Calculated properties

ordered MoS₁.₅Te₀.₅ in Imm2 | PET-MAD-S 1.6+D3(BJ) (machine-learned potential) | volume per atom 19.9 A^3/atom
TaTiSe₄ in P6̄m2 | PBE+D3(BJ) | volume per atom 21.3 A^3/atom
Sc₅InN₆ in C2/m, -0.5% equibiaxial strain in (100) | DFT (PBEsol) | volume per atom 11.3 A^3/atom
K₈LiAlP₄ in C2/m | DFT (PBE) | volume per atom 36.3 A^3/atom
AgYS₂ in R3̄m | RPBE | volume per atom 22.6 A^3/atom
SnSi₁₁ in C222, +1.5% equibiaxial strain in (001) | DFT (r2SCAN) | volume per atom 16.6 A^3/atom
ordered Sc₀.₇₅Al₀.₂₅N in Pm, -2% equibiaxial strain in (010) | SevenNet-l3i5 (machine-learned potential) (remark: doubtful) | volume per atom 12.6 A^3/atom
HfZrVN₃ in Imm2 | DFT (PBEsol) | volume per atom 10.9 A^3/atom
NiSi2 in Fm-3m | DFT-LDA | volume per atom 12.9 A^3/atom; vs expt.: volume 13.17 Å³/atom (diffraction)
CuGaSSe in P3m1 | DFT (PBE) | volume per atom 21.6 A^3/atom
anti-Ruddlesden–Popper Ca₄As₂O in I4/mmm, under uniaxial strain of +1% in the [001] direction | MACE-MPA-0 (machine-learned potential) | volume per atom 23.4 A^3/atom
Sn₂BiTaO₆ in Pmm2 | DFT-LDA | volume per atom 15.8 A^3/atom